{"compound": "trigonal IrNiCsCl₆", "space_group": "P312", "method": "DFT-PBEsol", "remark": "doubtful", "mean electron mass [m_e]": 5.23}
{"compound": "orthorhombic Co₆Ir₃MoNb₂", "space_group": "Pmmm", "method": "DFT-PBEsol", "lattice constant a [Å]": 3.688, "lattice constant b [Å]": 3.695, "lattice constant c [Å]": 11.06, "density [g/cm³]": 13.36, "mean distance to the nearest neighbour [Å]": 2.572, "shortest distance from Nb to its first shell of neighbours [Å]": 2.522}
{"compound": "trigonal Zn₂CdS₃", "space_group": "P3m1", "method": "DFT-PBEsol", "calculated smallest direct gap [eV]": 1.406}
{"compound": "monoclinic Pb₄Sc₅", "space_group": "C2/m", "method": "DFT-r2SCAN", "volume [Å³/atom]": 24.3}
{"compound": "Pb2FeNbO6", "space_group": "Fm-3m", "system": "on the lattice of Pb2AlNbO6", "method": "MS2", "density of states within about 0.2 eV of the Fermi level [states/eV per atom]": 0.390, "spin polarisation near the Fermi level [%]": -100, "largest spin moment on one atom [μB]": 0.857, "expt.": "unstrained PbFe0.5Nb0.5O3 (alloy, rhombohedral perovskite, R3): ordered moment = 2.55 μB (polycrystal, for Fe, 4.2 K, neutron diffraction)"}
{"compound": "trigonal Zn₂Cd₂SSe₃", "space_group": "P3m1", "method": "DFT-r2SCAN", "bulk modulus [GPa]": 60}
{"compound": "trigonal Al₂Ga₂As₃Sb", "space_group": "P3m1", "method": "HISS", "calculated band gap [eV]": 0.98}
{"compound": "rhombohedral ZnHgSe₂", "space_group": "R3m", "method": "DFT-PBEsol", "volume [Å³/atom]": 25.6}
{"compound": "monoclinic Ni₄InCo", "space_group": "Pm", "method": "PET-OMat-S (machine-learned potential)", "bulk modulus [GPa]": 159}
{"compound": "C16H24Cl2N2O4", "space_group": "P-1", "system": "+1% biaxial strain in the (001) plane", "method": "HSE06+D3", "volume [Å³/atom]": 8.8, "expt.": "unstrained C16H24Cl2N2O4 (P-1): volume = 8.71 Å³/atom (100 K, diffraction)"}
{"compound": "orthorhombic CoC₄N₂H₄Br₂", "space_group": "Cmmm", "method": "DFT-HSE06", "remark": "doubtful: it includes the strain energy of another functional's geometry", "energy of formation [eV/atom]": -0.27}
{"compound": "triclinic C₅H₄N₂O₃Te₂", "space_group": "P1̄", "method": "HSE06+D3(BJ)", "volume [Å³/atom]": 13.5}
{"compound": "trigonal BiIn₂NiPd", "space_group": "P3m1", "system": "+0.75% biaxial strain in the (10-10) plane", "method": "DFT-PBEsol", "volume [Å³/atom]": 20.3}
{"compound": "cubic TiMnF₆", "space_group": "Fm3̄m", "method": "DFT-PBEsol", "remark": "doubtful", "mean electron mass [m_e]": 2.52}
{"compound": "cubic SnK₂Br₆", "space_group": "Fm3̄m", "system": "on the lattice of K2SnCl6", "method": "DFT-PBEsol", "remark": "doubtful", "hole mass (harmonic mean over directions) [m_e]": 0.776}
{"compound": "SnZn3Se3Te", "space_group": "R3m", "method": "DFT-HSE06", "calculated band gap [eV]": 0.00}
{"compound": "NaBiTi2O6", "space_group": "R3", "system": "+1.2% biaxial strain in the (0001) plane", "method": "DFT-PBEsol", "mean electron mass [m_e]": 0.76}
{"compound": "BiOBr", "system": "2D sheet", "method": "DFT-PBEsol", "ionization energy [eV]": 7.16}
{"compound": "cubic Pt₂La₂O₇", "space_group": "Fd3̄m", "method": "HISS", "calculated band gap [eV]": 3.47}
{"compound": "monoclinic Bi₄Sc₂Ba₃", "space_group": "C2/m", "system": "-1.5% biaxial strain in the (100) plane", "method": "WC", "mean electron mass [m_e]": 1.78}
{"compound": "trigonal LuY₃La₂O₉", "space_group": "P3m1", "method": "SevenNet-l3i5 (machine-learned potential)", "elastic constant C44 [GPa]": 63.38, "Poisson's ratio (Hill average)": 0.407, "longitudinal speed of sound in a polycrystal [km/s]": 4.997, "transverse speed of sound in a polycrystal [km/s]": 1.974, "elastic Debye temperature [K]": 272.5}
{"compound": "rhombohedral Al₃VZr₂", "space_group": "R3̄m", "system": "spins ferromagnetic", "method": "DFT (LDA)", "density of states within about 0.4 eV of the Fermi level [states/eV per atom]": 0.913, "largest spin moment on one atom [μB]": 0.000}
{"compound": "Au4In3Sb", "space_group": "Fmmm", "method": "DFT-r2SCAN", "density of states within about 0.4 eV of the Fermi level [states/eV per atom]": 0.377}
{"compound": "alpha-Si3N4", "space_group": "P31c", "method": "GFN1-xTB (tight binding)", "mean electron mass [m_e]": 0.89, "expt.": "Si3N4 (amorphous): electron mass = 0.5 m_e (film, approximate value)"}